Ga2AlAs3 (Imm2, No. 44), (0 1 0) slab, 18.1-Å-thick slab / PBE0@PBE / calculated energy gap: 2.18 eV
ordered Sn0.5Ge0.5Se0.5Te0.5 (R3m, No. 160), neutral Te vacancy, 28-atom host supercell, chemical potentials taken from the elemental phases / MACE-MPA-0 (machine-learned potential) / formation energy: 1.49 eV
NiAs-type SnCu (P63/mmc), neutral Sn vacancy, 32-atom cell, Cu-rich / r2SCAN+D3(BJ)-ATM (remark: doubtful) / formation energy: 1.75 eV
ordered Rb0.5K0.5CuO2 (Amm2, No. 38), (0 1 0) slab, 4.7-Å-thick slab / PW91 / calculated energy gap: 0.85 eV
wurtzite CdTe / bond-order (force field) / volume: 34.1 A^3/atom [measured: CdTe (F-43m): volume 34.01 Å³/atom (diffraction)]
Sc4AlInN6 (Cm, No. 8) / PBE (remark: doubtful: it includes the strain energy of another functional's geometry) / formation energy from the elements: -1.33 eV/atom
BiSb3Se3Te3 (Pm) / HSE06@PBE (remark: doubtful: the step to a band edge, which was taken from another method's bands, may not hold here) / calculated E_g (direct): 0.243 eV
ordered In0.75Ga0.25P (Amm2, No. 38) / WC (remark: doubtful: it includes the strain energy of another functional's geometry) / formation energy from the elements: -0.23 eV/atom
GaAlN2 (P4/mmm), (110) surface, 12.4 Å film / r2SCAN+SOC / VBM depth below vacuum: 4.42 eV
RuPdSi2 (P21, No. 4), (0 0 1) slab, 14.2-Å-thick slab / PBEsol / average nearest-neighbour interatomic distance: 2.422 Å / film thickness (nucleus to nucleus): 12.98 Å / smallest interatomic separation: 2.385 Å
GaAuS3 (Cc, No. 9) / PBEsol / volume: 20.8 A^3/atom
ordered W0.5Mo0.5S2 (P-3m1, No. 164) / LDA / calculated widest gap in the density of states around E_F: 0.734 eV / calculated gap between the highest occupied and lowest unoccupied levels: 0.734 eV [measured: W0.5Mo0.5S2 (alloy, P63/mmc): band gap 1.4 eV (photoluminescence at ambient conditions)]
ordered In0.25Ga0.75N (P3m1, No. 156), neutral N vacancy (site 2 of 4), 32-atom host supercell, chemical potentials taken from the elemental phases / SevenNet-0 (machine-learned potential) / formation energy: 3.79 eV
Co2Cu (P2/m) / PET-OMat-S (machine-learned potential) / VRH shear modulus G: 71.99 GPa / E_Hill: 190.3 GPa / ν_H: 0.321 / longitudinal wave speed c_L in a polycrystal: 5.523 km/s / polycrystalline shear wave velocity: 2.833 km/s / θ_D^el: 422.3 K
LuIn3 (Pm-3m, No. 221) / PBE / DOS within ~0.2 eV of E_F: 0.423 states/eV per atom
BiSbSe3, two-dimensional crystal / PBEsol / VBM depth below vacuum: 5.56 eV
VSnSe4 (C2/m, No. 12), two-dimensional crystal, 2L / r2SCAN+rVV10 (remark: doubtful) / spin polarisation in the vicinity of the Fermi level: 64.32 %
Al4C2Si (R-3m), (11-20) surface, 3.6 Å film / vdW-DF-cx / E_vac − E_CBM: 3.65 eV
In2NSb (R3m), (11-20) surface, 3.9 Å film / PET-OMat-S (machine-learned potential) / surface formation energy: 0.16 J m-2
Ca3H2I4 (I4/mmm), (100) surface, 13.4 Å film / r2SCAN / film thickness (nucleus to nucleus): 13.40 Å / smallest interatomic separation: 2.109 Å
Pb4TeSe3 (Pm-3m), neutral H interstitial, 32-atom cell / PBEsol / maximum host-atom displacement Δr_max: 0.338 Å
ordered InAs0.75Sb0.25 (Pmm2, No. 25) / LDA / formation energy from the elements: -0.19 eV/atom
AlTaO4 (I41md, No. 109), (1 1 0) slab, 9.2-Å-thick slab / LDA / E_vac − E_CBM: 5.32 eV
chalcopyrite CuGaSe2, (1 1 0) slab, 10.1-Å-thick slab / PBE / average nearest-neighbour interatomic distance: 2.405 Å / film thickness (nucleus to nucleus): 8.794 Å / smallest interatomic separation: 2.343 Å
CdZn2S3 (P3m1, No. 156), Sb dopant on a Cd site, 1 of 4 replaced / rSCAN / calculated widest gap in the density of states around E_F: 1.331 eV / calculated gap between the highest occupied and lowest unoccupied levels: 0.000 eV
MoN (P63/mmc, No. 194), neutral N vacancy, 32 atoms/cell / PBEsol / mean radial shift ⟨Δr⟩ of the defect's first neighbours (negative if inward): 0.000 Å / maximum host-atom displacement Δr_max: 0.058 Å
TaWMo2S8 (P3m1, No. 156), neutral S vacancy (site 2 of 8), 36-atom host supercell, chemical potentials taken from the elemental phases / SevenNet-0 (machine-learned potential) (remark: doubtful: it includes the strain energy of another functional's geometry) / formation energy: 2.54 eV
galena (PbS), neutral S self-interstitial, 32 atoms/cell / PBE / calculated widest gap in the density of states around E_F: 0.424 eV / calculated gap between the highest occupied and lowest unoccupied levels: 0.424 eV [measured: undoped PbS (Fm-3m): band gap 0.41 eV (powder, diffuse reflectance)]
HfZrCN (P4/mmm, No. 123), neutral N vacancy, 32-atom host supercell, chemical potentials taken from the elemental phases / PET-OMat-S (machine-learned potential) / formation energy: 3.65 eV
rhombohedral Al4C3, (11-20) slab, 8.4-Å-thick slab / PBE / surface formation energy: 1.81 J m-2
WReS2Te2 (Pm) / PET-OMAD-S (machine-learned potential) (remark: doubtful: it includes the strain energy of another functional's geometry) / formation energy from the elements: -0.27 eV/atom
Ga2AsSb (P3m1) / PBE / formation energy from the elements: -0.21 eV/atom